Calculated properties

HSE06 hybrid DFT gives Al$_2$O$_5$Si (space group Pnnm) a volume per atom of 10.7 Å3/atom. When it is measured, the volume is 10.70 Å³/atom (298 K, diffraction).

r2SCAN meta-GGA gives CuTa2O6 (space group P21/c) a volume per atom of 11.4 Å3/atom.

r2SCAN+rVV10 gives Bi$_3$NbO$_5$ (space group P-1) a volume per atom of 17.9 Å3/atom.

r2SCAN+D4 predicts that CdSb (space group R-3m) has a volume per atom of 32.9 Å3/atom. In the lab, CdSb (Pbca) shows a volume of 28.46 Å³/atom (diffraction).

r2SCAN+rVV10 predicts that AuO$_6$SbZn$_2$ (space group Pbam) has a volume per atom of 11.7 Å3/atom.

r2SCAN meta-GGA predicts that Ge$_4$HfMnNiZn$_2$ (space group Amm2) has a volume per atom of 17.7 Å3/atom.

r2SCAN+rVV10 predicts that AuSbTe$_3$ (space group P1) has a volume per atom of 28.8 Å3/atom.

r2SCAN+rVV10 gives TiMn3RuP4 (space group C2/m) a volume per atom of 13.7 Å3/atom.

r2SCAN meta-GGA gives CaMo$_3$P (space group P-6m2) a volume per atom of 18.6 Å3/atom.

r2SCAN+rVV10 predicts that Cu$_2$Te (space group Cmcm) has a volume per atom of 19.4 Å3/atom.

r2SCAN meta-GGA gives Co$_4$Ga$_5$Ni (space group P4/m) a volume per atom of 11.8 Å3/atom.

r2SCAN meta-GGA gives Cu$_3$MoO$_6$ (space group P2$_1$/c) a volume per atom of 12.7 Å3/atom.